Computed values

NaLiNi2O4 (sodium lithium nickel oxide) (No. 10)
functional: DFT-PBE
mass density: 4.663 g/cm3
⟨dNN⟩: 2.007 Å
cell length a: 5.169 Å
lattice constant b: 2.933 Å
lattice parameter c: 5.231 Å
conventional-cell β: 108.4 deg

ordered Ge0.25Si0.75C (No. 38)
functional: DFT-PBEsol
mass density: 3.966 g/cm3
⟨dNN⟩: 1.894 Å
cell length a: 3.119 Å
lattice constant b: 6.239 Å
lattice parameter c: 8.817 Å
average nearest-neighbor distance at the 4-coordinate Ge site: 1.952 Å

Cs2CuCoF6 (cesium copper cobalt fluoride) (No. 225)
functional: DFT-PBEsol
remark: doubtful
mass density: 5.688 g/cm3

cubic lanthanum scandium oxide
functional: DFT-PBE
mass density: 5.685 g/cm3
⟨dNN⟩: 2.207 Å
cell length a: 4.076 Å
average nearest-neighbor distance at the 6-coordinate Sc site: 2.038 Å
observed: LaScO3 (perovskite, Pnma): density 5.786 g/cm³ (from unit-cell volume)

hafnium mononitride (No. 194)
functional: DFT-PBEsol
mass density: 14.10 g/cm3
⟨dNN⟩: 2.248 Å
cell length a: 3.120 Å
lattice parameter c: 5.379 Å
average nearest-neighbor distance at the 6-coordinate Hf site: 2.248 Å
observed: HfN (Fm-3m): density 14 g/cm³ (theoretical density)

CSi3 (No. 115)
functional: DFT-PBEsol
mass density: 2.748 g/cm3
⟨dNN⟩: 2.050 Å
cell length a: 3.408 Å
lattice parameter c: 5.007 Å
average nearest-neighbor distance at the 4-coordinate C site: 1.976 Å

Cd4CF4 (I4/mmm)
functional: DFT-r2SCAN
mass density: 7.282 g/cm3
⟨dNN⟩: 2.277 Å
cell length a: 4.584 Å
lattice parameter c: 11.67 Å
average nearest-neighbor distance at the 4-coordinate F site: 2.464 Å

BaCu2As2 (I4/mmm)
functional: DFT-PBE
mass density: 6.545 g/cm3
⟨dNN⟩: 2.676 Å
cell length a: 4.271 Å
lattice parameter c: 11.52 Å
average nearest-neighbor distance at the 4-coordinate Cu site: 2.491 Å
observed: a = 4.445, c = 10.073 Å (ThCr2Si2 type, single crystal, 300 K, single-crystal X-ray diffraction)

Ge4SSe2Te (No. 8)
functional: DFT-PBEsol
mass density: 5.641 g/cm3
⟨dNN⟩: 2.625 Å
cell length a: 13.49 Å
lattice constant b: 3.951 Å
lattice parameter c: 6.800 Å
conventional-cell β: 99.09 deg

Bi3As3Te4Se2 (P3m1)
functional: PBE+D3(BJ)
mass density: 7.572 g/cm3
⟨dNN⟩: 2.899 Å
cell length a: 4.143 Å
lattice parameter c: 22.43 Å
average nearest-neighbor distance at the 6-coordinate As site: 2.882 Å

Pb2TiNbO6 (lead titanium niobium oxide) (No. 123)
functional: DFT-PBEsol
mass density: 8.554 g/cm3
⟨dNN⟩: 2.131 Å
cell length a: 3.984 Å
lattice parameter c: 7.962 Å
average nearest-neighbor distance at the 12-coordinate Pb site: 2.819 Å

KCu2Se2 (potassium copper selenide) (No. 139)
functional: DFT-PBEsol
mass density: 5.191 g/cm3
⟨dNN⟩: 2.625 Å
cell length a: 3.878 Å
lattice parameter c: 13.79 Å
average nearest-neighbor distance at the 4-coordinate Cu site: 2.436 Å

perovskite caesium cadmium fluoride, +1% biaxial strain in the (001) plane
functional: DFT-PBEsol
mass density: 5.595 g/cm3
⟨dNN⟩: 2.417 Å
shortest Cs–X distance (X in the first shell): 3.157 Å
largest Cs–ligand distance in the first coordination shell: 3.183 Å
εzz (z normal to the (001) plane): -0.684 %
observed: unstrained CsCdF3 (perovskite (cubic), Pm-3m): density 5.639 g/cm³ (298 K, X-ray)

Cu2MgHfSe4 (P-3m1)
functional: DFT-PBEsol
mass density: 5.829 g/cm3
⟨dNN⟩: 2.330 Å
cell length a: 3.757 Å
lattice parameter c: 15.05 Å
average first-shell bond length around the Se site: 2.495 Å

VSnS4 (vanadium tin sulfide) (No. 65)
functional: DFT-PBEsol
mass density: 4.089 g/cm3
⟨dNN⟩: 2.373 Å
cell length a: 8.042 Å
lattice constant b: 8.059 Å
lattice parameter c: 3.733 Å
average nearest-neighbor distance at the 6-coordinate V site: 2.349 Å

BeCd3S3Se (No. 156)
functional: DFT-PBEsol
mass density: 4.763 g/cm3
⟨dNN⟩: 2.397 Å
cell length a: 3.964 Å
lattice parameter c: 13.36 Å
average nearest-neighbor distance at the 4-coordinate Be site: 2.316 Å

BST 50/50 (No. 38)
functional: DFT-PBE
mass density: 5.396 g/cm3
⟨dNN⟩: 2.063 Å

CTe2Zn (No. 160)
functional: rev-vdW-DF2
mass density: 6.259 g/cm3
⟨dNN⟩: 2.245 Å
cell length a: 3.729 Å
lattice parameter c: 21.98 Å
average first-shell bond length around the Zn site: 2.001 Å

BeGeP2 (No. 156)
functional: DFT-PBEsol
mass density: 3.453 g/cm3
⟨dNN⟩: 2.199 Å
cell length a: 3.641 Å
lattice parameter c: 6.014 Å
average nearest-neighbor distance at the 4-coordinate P site: 2.252 Å

Cs3ScI6 (cesium scandium iodide) (No. 225)
functional: DFT-PBE
mass density: 3.598 g/cm3
⟨dNN⟩: 3.316 Å
cell length a: 13.05 Å
average first-shell bond length around the Cs site: 4.430 Å

Au6GaAlF12 (R-3m)
functional: DFT-PBEsol
mass density: 8.987 g/cm3
⟨dNN⟩: 2.035 Å
cell length a: 6.452 Å
lattice parameter c: 23.16 Å
average first-shell bond length around the Au site: 2.874 Å

sodium tantalum oxide (No. 62)
functional: DFT-r2SCAN
mass density: 6.530 g/cm3
⟨dNN⟩: 2.001 Å
cell length a: 5.154 Å
lattice constant b: 10.51 Å
lattice parameter c: 4.729 Å
average nearest-neighbor distance at the 4-coordinate Na site: 2.226 Å
observed: density 7.127 g/cm³ (single crystal), a = 5.658, b = 7.931, c = 5.588 Å (diffraction, on the paper's own axes)

rutile-type ZrO2 (P42/mnm)
functional: DFT-PBEsol
mass density: 5.356 g/cm3
⟨dNN⟩: 2.098 Å
cell length a: 4.854 Å
lattice parameter c: 3.243 Å
average nearest-neighbor distance at the 6-coordinate Zr site: 2.099 Å
observed: ZrO2 (phase not stated): density 5.76 g/cm³

FeSi-type ruthenium monosilicide, +1.5% biaxial strain in the (110) plane
functional: DFT-PBE
mass density: 7.926 g/cm3
⟨dNN⟩: 2.398 Å
shortest Ru–X distance (X in the first shell): 2.387 Å
largest Ru–ligand distance in the first coordination shell: 2.940 Å
εzz (z normal to the (110) plane): -0.990 %
observed: unstrained RuSi (cubic, T^4, P213): density 8.3 g/cm³

indium(III) nitride
functional: DFT-PBEsol
mass density: 6.900 g/cm3
⟨dNN⟩: 2.157 Å
cell length a: 3.539 Å
lattice parameter c: 5.717 Å
average nearest-neighbor distance at the 4-coordinate N site: 2.159 Å
observed: density 6.88 g/cm³, a = 3.54, c = 5.74 Å (wurtzite)

scandium orthotantalate (No. 13), at 10 GPa
functional: DFT (LDA)
mass density: 7.512 g/cm3
⟨dNN⟩: 1.923 Å
shortest distance between tantalum and a neighbouring atom: 1.872 Å

InAuO (indium gold oxide) (No. 67)
functional: DFT (LDA)
mass density: 9.611 g/cm3
⟨dNN⟩: 2.100 Å
cell length a: 6.101 Å
lattice constant b: 8.447 Å
lattice parameter c: 4.396 Å
average nearest-neighbor distance at the 2-coordinate Au site: 2.002 Å

Sr2TiNbO6 (strontium titanium niobium oxide) (No. 87)
functional: DFT-PBE
mass density: 5.348 g/cm3
⟨dNN⟩: 2.139 Å
cell length a: 5.646 Å
lattice parameter c: 8.026 Å
average nearest-neighbor distance at the 6-coordinate Nb site: 2.015 Å

CaMnFeP2 (calcium manganese iron phosphide) (No. 119)
functional: DFT-PBEsol
mass density: 4.993 g/cm3
⟨dNN⟩: 2.359 Å
cell length a: 3.829 Å
lattice parameter c: 9.654 Å
average nearest-neighbor distance at the 4-coordinate P site: 2.192 Å

stannic oxide (No. 70)
functional: DFT-PBEsol
mass density: 3.671 g/cm3
⟨dNN⟩: 1.923 Å
cell length a: 5.644 Å
lattice constant b: 11.30 Å
lattice parameter c: 17.11 Å
average nearest-neighbor distance at the 4-coordinate Sn site: 1.928 Å
observed: SnO2 (cassiterite, P42/mnm): density 6.95 g/cm³ (single crystal)

ordered In0.5Al0.5N (No. 31)
functional: DFT-PBEsol
mass density: 5.536 g/cm3
⟨dNN⟩: 1.948 Å
cell length a: 3.296 Å
lattice constant b: 5.844 Å
lattice parameter c: 5.289 Å
average nearest-neighbor distance at the 4-coordinate In site: 2.138 Å

BBi4GaSc2 (No. 156)
functional: DFT-PBE
mass density: 6.516 g/cm3
⟨dNN⟩: 2.689 Å
cell length a: 4.334 Å
lattice parameter c: 15.77 Å
average nearest-neighbor distance at the 4-coordinate Sc site: 2.892 Å